Simulation summary

crystal & symmetry & case & theory & remark & result & measured \\
\hline
In$_2$SeS$_2$ & I4$_1$md & - & r²SCAN+rVV10 & - & shear modulus μ 12 GPa; Young's modulus 31 GPa & - \\
Mg$_{15}$V$_2$O$_{18}$ & C2/m & - & r²SCAN+U & - & bulk modulus K 162 GPa & - \\
Nb$_3$WS$_8$ & Pm & - & r²SCAN+rVV10 & - & formation energy from the elements -1.11 eV/atom & - \\
orthorhombic calcium metatantalate & - & - & HSE06 & - & computed band gap 5.11 eV & CaTa2O6 (phase not stated): band gap 4.0 eV \\
LiScHf$_4$Zr$_{15}$O$_{39}$ (010) surface & P1 & - & r²SCAN & may be polar & surface energy 1.29 J m-2 & - \\
orthorhombic lithium gallium sulfide & - & - & r²SCAN & - & computed smallest valence-to-conduction band separation at the same k-point 3.66 eV & band gap 4.15 eV (orthorhombic Pna21, single crystal, optical absorption) \\
Ta$_6$CN$_2$ (20$\bar{2}$1) surface & P$\bar{3}$1m & - & r²SCAN & - & work function Φ 3.55 eV & - \\
Mg$_3$WO$_6$ & Ia$\bar{3}$ & - & r²SCAN & - & ρ 5.47 g/cm^3; decomposition energy ΔE$_d$ (compound minus competing phases) 43 meV/atom; crystal binding energy relative to isolated atoms 5.75 eV/atom & - \\
Ir$_6$BeGa$_4$Al & C2/m & - & r²SCAN & - & shear modulus μ 115 GPa; Young's modulus 299 GPa & - \\
CsCuMo$_2$O$_8$ & P$\bar{3}$ & - & r²SCAN+U & - & formation energy from the elements -1.73 eV/atom & - \\
Cs$_2$PtHfTe$_4$ & P2/m & - & r²SCAN & - & formation energy from the elements -0.88 eV/atom & - \\
NaBa$_3$CaSiS$_4$ & I$\bar{4}$ & - & r²SCAN & - & net magnetic moment μ 0.00 μB/atom & - \\
PtAg2 & C2/m & (201) surface & r²SCAN+rVV10 & - & work function Φ 4.44 eV & - \\
RbHf$_4$N$_5$ & R3m & - & r²SCAN & - & shear modulus μ 107 GPa; Young's modulus 267 GPa & - \\
CsRh4Pd6Zn4As4 & I4/mmm & - & r²SCAN+rVV10 & - & bulk modulus K 97 GPa & - \\
ruthenium monohydride (RuH) & Fm$\bar{3}$m & (100) facet & RPBE & - & H adsorption energy (RPBE) -0.17 eV & - \\
CsBa$_2$Pu$_2$O$_6$F & Cmcm & - & r²SCAN+rVV10 & - & formation energy from the elements -3.23 eV/atom & - \\
LiCrTe$_2$ & R$\bar{3}$m & - & r²SCAN+rVV10 & - & formation energy from the elements -0.71 eV/atom & - \\
Ca$_7$Nb$_2$O$_{12}$ & R32 & - & MS2 & - & ρ 3.86 g/cm^3 & - \\
ScMgB3 & R-3m & - & r²SCAN+rVV10 & - & net magnetic moment μ 0.00 μB/atom & - \\
YbNiSn (101) surface & Pnma & - & r²SCAN & on (101), nearest to Ni & E$_{ads}$(dissociated CH$_4$, adjacent fragments, r2SCAN) -0.12 eV & - \\
Cu$_2$NiGe & P4/mmm & - & r²SCAN & - & computed band gap 0.00 eV & - \\
CsCl-type IrGa (110) surface & - & slab: large & RPBE & - & H adsorption energy (RPBE) -0.50 eV; S adsorption energy (RPBE) -1.12 eV; RPBE adsorption energy of H relative to that of S 0.62 eV & - \\
SrCa$_2$O$_3$ & P$\bar{3}$m1 & - & r²SCAN+U, scaled to measurement & - & r²SCAN+U emission energy E$_{em}$ of Mn²⁺ 2.09 eV & - \\
TiTcSi & P-62m & - & LDA & - & formation energy from the elements -0.88 eV/atom & - \\
Pd$_2$Cu & Immm & - & r²SCAN & - & ρ 11.00 g/cm^3; decomposition energy ΔE$_d$ (compound minus competing phases) 24 meV/atom; crystal binding energy relative to isolated atoms 4.09 eV/atom; density of states at the Fermi level 1.00 per eV per atom & - \\
Mg3Ni20As6 & Fm-3m & - & r²SCAN & - & shear modulus μ 45 GPa; Young's modulus 122 GPa & - \\
LaSiC6 & P6/mmm & - & r²SCAN+D4 & - & net magnetic moment μ 0.00 μB/atom & - \\
Nb5ZnGa3 & P63/mcm & - & r²SCAN & - & atomic volume 16.4 Å³/atom & - \\
geikielite (magnesium metatitanate) & R$\bar{3}$ & - & r²SCAN & - & weighted surface energy γ̄ (Wulff shape) 1.28 J m-2; percentage area of the main crystallographic form in the equilibrium habit 35 %; flatness of the Wulff polyhedron 1.3; elongation of the equilibrium crystal habit 1; sphericity of the Wulff shape 0.94; E$_{form}$ (5 nm NP) -3.136 eV/atom & - \\
Ba5TaMo4O9F21 & P1 & - & r²SCAN & - & net magnetic moment μ 0.00 μB/atom & - \\
PbTa$_2$N$_2$Cl$_6$ & C2/m & - & r²SCAN+rVV10 & - & ρ 5.59 g/cm^3; decomposition energy ΔE$_d$ (compound minus competing phases) 21 meV/atom; crystal binding energy relative to isolated atoms 4.87 eV/atom & - \\